crystal, symmetry, system, experimental value, theory, result
AlWTa₂C₂, #156, -, -, r²SCAN, lattice parameter along the a axis 3.075 Å; unit cell dimension c 18.98 Å
HgCu₂SiS₂Te₂, #5, "Br substituting for S (BrS), 1 out of 8", -, r²SCAN, "lattice parameter along the a axis 12.27 Å; lattice parameter b 5.962 Å; unit cell dimension c 5.914 Å; ⟨dNN⟩ (dopant site, 3-fold coordination) 2.888 Å; volumetric strain based on volume per atom 3.675 %"
rock-salt SnSe, Fm-3m, "Co substituting for Sn, 6.25% Co", -, PBEsol, "lattice parameter along the a axis 5.903 Å; ⟨dNN⟩ (dopant site, 6-fold coordination) 2.698 Å; volumetric strain based on volume per atom -2.138 %"
NbSe₄, #15, "Ta substituting for Nb (TaNb), 1 out of 6", -, r²SCAN, "lattice parameter along the a axis 8.418 Å; lattice parameter b 8.416 Å; unit cell dimension c 6.463 Å; ⟨dNN⟩ (dopant site, 8-fold coordination) 2.676 Å; volumetric strain based on volume per atom 0.086 %"
Sc3In, Pm-3m, -, a = 4.46 Å, PBEsol, lattice parameter along the a axis 4.455 Å
SnZrSe₄, #11, "Al substituting for Sn (AlSn), 1 out of 6", -, r2SCAN+D3(BJ), "lattice parameter along the a axis 8.985 Å; lattice parameter b 3.768 Å; unit cell dimension c 9.094 Å; ⟨dNN⟩ (dopant site, 6-fold coordination) 2.597 Å; volumetric strain based on volume per atom -2.088 %"
Ga₃NiRh₂, #123, -, -, r²SCAN, lattice parameter along the a axis 2.996 Å; unit cell dimension c 8.705 Å
PdMnP, #129, -, -, r²SCAN, lattice parameter along the a axis 3.674 Å; unit cell dimension c 5.921 Å